Computed values

In2Ga2PAs2Sb [Pmm2] (uniaxial strain ε = -0.8% along [001]) was studied in PBEsol, where its lattice constant a equals 4.200 Å, its b lattice parameter equals 8.416 Å, its c-axis lattice parameter equals 5.891 Å, its calculated density equals 5.357 g/cm³, its mean NN distance equals 2.502 Å and its shortest bond length from As to its first coordination sphere equals 2.490 Å.
ZrO2 [P42/nmc] (uniaxial strain ε = -0.75% along [110]) was studied in PBEsol, where its lattice constant a equals 3.577 Å, its c-axis lattice parameter equals 5.183 Å, its calculated density equals 6.172 g/cm³, its mean NN distance equals 2.074 Å, its shortest bond length from Zr to its first coordination sphere equals 2.074 Å and its longest Zr bond length in the first coordination shell equals 2.074 Å. Measurements on unstrained ZrO2 (P42/nmc) find a = 3.599, c = 5.159 Å (powder X-ray diffraction). Measurements on unstrained ZrO2 (tetragonal, P42/nmc) find a density of 6.1 g/cm³ (theoretical density).
Within PBEsol, Ca3In [Fm-3m] (biaxial ε∥ = +1.5%, (111) plane) is found to have a lattice constant a of 7.998 Å, a calculated density of 3.053 g/cm³, a mean NN distance of 3.410 Å, a shortest bond length from In to its first coordination sphere of 3.401 Å, a longest In bond length in the first coordination shell of 3.484 Å and an out-of-plane strain normal to (111) of -0.416 %. As measured, unstrained Ca3In (Fe3Al type (D0_3), Fm-3m) has a = 7.86 Å.
Within PBEsol, IrCo [R-3m] (biaxial ε∥ = +1%, (0001) plane) is found to have a lattice constant a of 2.661 Å, a c-axis lattice parameter of 12.36 Å, a calculated density of 16.51 g/cm³, a mean NN distance of 2.569 Å, a shortest bond length from Ir to its first coordination sphere of 2.569 Å and a longest Ir bond length in the first coordination shell of 2.661 Å.
Within PBEsol, B3PSb2 [P3m1] is found to have a lattice constant a of 3.544 Å, a c-axis lattice parameter of 8.700 Å, a calculated density of 5.385 g/cm³, a mean NN distance of 2.101 Å, a shortest bond length from B to its first coordination sphere of 1.932 Å and a longest B bond length in the first coordination shell of 2.285 Å.
Within rev-vdW-DF2, Sn4SSe3 [Pm] is found to have a lattice constant a of 4.447 Å, a b lattice parameter of 4.152 Å, a c-axis lattice parameter of 11.59 Å, a calculated density of 5.775 g/cm³, a mean NN distance of 2.741 Å and an angle between the a and c axes of the conventional cell of 90.06 degrees.
fluorite-type CoSi2 [Fm-3m] (at 5 GPa) was studied in r2SCAN, where its lattice constant a equals 5.272 Å, its calculated density equals 5.219 g/cm³, its mean NN distance equals 2.283 Å, its shortest bond length from Si to its first coordination sphere equals 2.283 Å, its longest Si bond length in the first coordination shell equals 2.283 Å and its ΔV/V equals -2.349 %. In experiments on CoSi2 (CaF2 structure, Fm-3m) at ambient pressure, a = 5.356 Å (298 K). In experiments on CoSi2 (fluorite, Fm-3m) at ambient pressure, the density is 4.94 g/cm³ (pycnometry).
Within PBEsol, InAlPAs [R3m] (biaxial ε∥ = +2%, (0001) plane) is found to have a lattice constant a of 4.154 Å, a c-axis lattice parameter of 19.86 Å, a calculated density of 4.157 g/cm³, a mean NN distance of 2.482 Å, a shortest bond length from Al to its first coordination sphere of 2.445 Å and a longest Al bond length in the first coordination shell of 2.484 Å.
Within PBE, AlCo6Ge3Si3 [P-6m2] (at 3 GPa) is found to have a lattice constant a of 4.946 Å, a c-axis lattice parameter of 7.549 Å, a calculated density of 7.088 g/cm³, a mean NN distance of 2.384 Å and an avg. NN distance at the Al site (2 neighbors) of 2.521 Å.
Within PBE, In5N2Sb3 [I-4m2] (+0.8% biaxial strain in the (001) plane) is found to have a lattice constant a of 4.173 Å, a c-axis lattice parameter of 30.98 Å, a calculated density of 5.954 g/cm³, a mean NN distance of 2.511 Å, a shortest bond length from N to its first coordination sphere of 2.314 Å and a longest N bond length in the first coordination shell of 2.331 Å.
VPtSe4 [C2/m] (-0.8% biaxial strain in the (100) plane) was studied in PBE+D3(BJ), where its lattice constant a equals 12.44 Å, its b lattice parameter equals 3.526 Å, its c-axis lattice parameter equals 6.248 Å, its calculated density equals 7.847 g/cm³, its mean NN distance equals 2.504 Å and its shortest bond length from V to its first coordination sphere equals 2.500 Å.
Within LDA, As4S3Te3 [Immm] (at 2 GPa) is found to have a lattice constant a of 4.069 Å, a b lattice parameter of 5.558 Å, a c-axis lattice parameter of 18.78 Å, a calculated density of 6.088 g/cm³, a mean NN distance of 2.682 Å and an average first-shell bond length around the As site of 2.724 Å.